Cd3S2Se (space group Cm), (100) plane strained biaxially by -2.25% / MACE-MPA-0 (machine-learned potential) / volume: 27.0 Å³ per atom
TiSnO4 (space group Pmma) / DFT (PBE) / lowest optical phonon at the zone centre (negative if imaginary): -122.4 cm⁻¹ / mean electronic relative permittivity: 2.747 / long-wavelength refractive index (mean over directions): 1.657
Ni3AgCu2Ge2 (space group Pmm2), on the lattice of Ni3AgCu2Sn2 / DFT (PBE) / density of states within about 0.2 eV of the Fermi level: 0.796 states/eV per atom
Lu5Sn3 (space group P63/mcm) / DFT (r2SCAN) / density: 9.774 g/cm³ / mean distance to the nearest neighbour: 3.027 Å / lattice constant a: 8.714 Å / lattice constant c: 6.360 Å / mean distance from the Lu site to its first shell of neighbours: 3.177 Å
AlSb (space group Pmmn), (100) plane strained biaxially by -1.6% / DFT (PBE) / calculated band gap: 0.00 eV; vs experiment: unstrained AlSb (phase not stated): band gap = 1.6 eV (indirect, conduction minimum near X)
TiPtSi2 (space group Pmmm) / DFT (PBEsol) / density of states within about 0.4 eV of the Fermi level: 0.560 states/eV per atom
ordered YSc0.5In0.5N2 (space group R3m) / SevenNet-0+D3(BJ) (machine-learned potential) / lowest optical phonon at the zone centre (negative if imaginary): 90.28 cm⁻¹
Sc2GaAlO6 (space group P-6m2), -2% biaxial strain in the (0001) plane / DFT (r2SCAN) / hole mass (harmonic mean over directions): 1.227 m_e
ordered In0.5Ga0.25Al0.25N (space group P3m1), ordered, space group P3m1, 20% unlike pairs / DFT (PBEsol) / energy relative to the P3m1 order with 40% unlike pairs: 4.144 meV/atom
ordered Sn0.75Si0.25C (space group P-43m), (001) plane strained biaxially by -0.75% / HSE06@PBE / calculated band gap: 2.33 eV
MoSn2 (space group I4/mmm) / DFT (PBEsol) / volume: 19.1 Å³ per atom
Cd3Zn4O7 (space group Imm2) / DFT (LDA) (remark: doubtful: it includes the strain energy of another functional's geometry) / formation energy: -1.37 eV per atom
monoclinic NaOH (space group P21/m), -3% axial strain along [100] at fixed cross-section / PBE+D3(BJ) / mean electronic relative permittivity: 2.348 / long-wavelength refractive index (mean over directions): 1.532; vs experiment: unstrained NaOH (orthorhombic, Cmcm): refractive index = 1.457 (at 589 nm, least principal value)
SnSi5C3Ge3 (space group P3m1) / GFN1-xTB (tight binding) / volume: 17.1 Å³ per atom
rock-salt InN (space group Fm-3m), -2.25% biaxial strain in the (001) plane, other dimensions held / MACE-MPA-0 (machine-learned potential) (remark: without LO-TO splitting) / highest zone-center phonon: 301 cm⁻¹; vs experiment: InN (F-43m): highest zone-centre phonon = 457 cm⁻¹ (film, Raman scattering)
MnBi (space group Cmcm) / DFT (PBEsol) / volume: 21.7 Å³ per atom; vs experiment: MnBi (P63/mmc): volume = 24.50 Å³/atom (diffraction)